Computed values

## cubic CsPbBr3 in Pm-3m, -1% biaxial strain in the (111) plane
AM05 results
volume: 41.7 A^3/atom
experimental value: unstrained CsPbBr3 (Pm-3m): volume 40.45 Å³/atom (diffraction)

## Mo3Se8Ti in P-6m2
rev-vdW-DF2 results
volume: 20.8 A^3/atom

## Mo3S8Ta in Imm2, under biaxial strain of +4.5% in the (010) plane
GFN1-xTB (tight binding) results
remark: doubtful: it relaxed to a cell whose proportions differ from the given one's by over 8%
volume: 18.8 A^3/atom

## BiTeCl in P63mc
PET-MAD-S 1.6+D3(BJ) (machine-learned potential) results
volume: 32.8 A^3/atom

## SrCdOsO4 in I4mm
PBEsol results
volume: 13.2 A^3/atom

## WRh3 in P63/mmc, +1% biaxial strain in the (0001) plane
SevenNet-l3i5 (machine-learned potential) results
volume: 14.7 A^3/atom
experimental value: unstrained WRh3 (P63/mmc): volume 14.00 Å³/atom (diffraction)

## ordered Ta0.5Nb0.5C in Cm
PBE results
volume: 11.2 A^3/atom

## Ca2K3O6Sb in Fddd
PET-OMat-S (machine-learned potential) results
volume: 15.4 A^3/atom

## WO3 in P-421m, +1.2% biaxial strain in the (001) plane
r2SCAN results
volume: 14.1 A^3/atom
experimental value: unstrained WO3 (P21/c): volume 13.24 Å³/atom (diffraction)

## ordered Na0.5Li0.5GaSe2 in C2221, +1% [010] uniaxial strain
PET-OMAD-S (machine-learned potential) results
volume: 25.6 A^3/atom

## L10 FePt, under biaxial strain of +0.8% in the (001) plane
r2SCAN results
volume: 14.0 A^3/atom
experimental value: unstrained FePt (P4/mmm): volume 13.80 Å³/atom (diffraction)

## ZrTaN2 in P-6m2
PBE results
volume: 13.3 A^3/atom

## Co2MnNi in P4mm
PBE results
volume: 10.9 A^3/atom

## Bi2Cd2O7 in C2/m
PBE results
volume: 17.5 A^3/atom

## Bi2ITe in R-3m, under biaxial strain of -2.4% in the (0001) plane
PBE+D3 results
volume: 37.9 A^3/atom

## FeAl in Pm-3m
r2SCAN results
volume: 11.6 A^3/atom
experimental value: volume 12.32 Å³/atom (diffraction)

## O6Pb3Te in Cmcm
r²SCAN+rVV10 results
volume: 20.0 A^3/atom

## ordered HgSe0.25Te0.5S0.25 in Pm, ordering with Pm symmetry, 62% of pairs unlike
Stillinger-Weber (force field) results
volume: 29.9 A^3/atom

## ordered In0.75Al0.25P in R3m, under biaxial strain of +1% in the (0001) plane
PBEsol results
volume: 24.4 A^3/atom

## ordered TiSi0.5Ge0.5 in Pmmm, under biaxial strain of +3% in the (001) plane
LDA results
volume: 14.8 A^3/atom

## ordered Hf0.75Zr0.25Se2 in P-42m
PBEsol results
volume: 23.0 A^3/atom

## HgMnSTe in P4/mmm, at 1.5 GPa
PBE results
volume: 23.3 A^3/atom

## SnGeO4 in Pmn21, -1% biaxial strain in the (010) plane
SevenNet-0+D3(BJ) (machine-learned potential) results
volume: 10.9 A^3/atom

## AlAs6GaIn4 in P3m1
GFN1-xTB (tight binding) results
volume: 25.8 A^3/atom

## C3Si2Ta in P3m1, +3% [0001] uniaxial strain
PBEsol results
volume: 11.8 A^3/atom

## CCTO (CaCu3O12Ti4), under biaxial strain of -0.75% in the (001) plane
SevenNet-0 (machine-learned potential) results
volume: 10.3 A^3/atom
experimental value: unstrained CaCu3O12Ti4 (Im-3): volume 10.09 Å³/atom (diffraction)

## Ag2BaTe4Zr in Cmm2, +3% [100] uniaxial strain
SevenNet-l3i5 (machine-learned potential) results
volume: 36.0 A^3/atom

## ordered GaAs0.75P0.25 in P-43m
WC results
volume: 22.6 A^3/atom

## marcasite-type RuAs2 in Pnnm, at 8 GPa
r2SCAN results
volume: 16.1 A^3/atom
experimental value: RuAs2 (Pnnm) at ambient pressure: volume 16.61 Å³/atom (diffraction)

## ordered In0.5Al0.5P in P-4m2, +0.5% [110] uniaxial strain
GFN1-xTB (tight binding) results
volume: 23.8 A^3/atom

## FeNiRh2 in P-6m2
PBEsol results
remark: doubtful
volume: 12.0 A^3/atom

## TlTaSe4 in P-6m2
rev-vdW-DF2 results
volume: 23.8 A^3/atom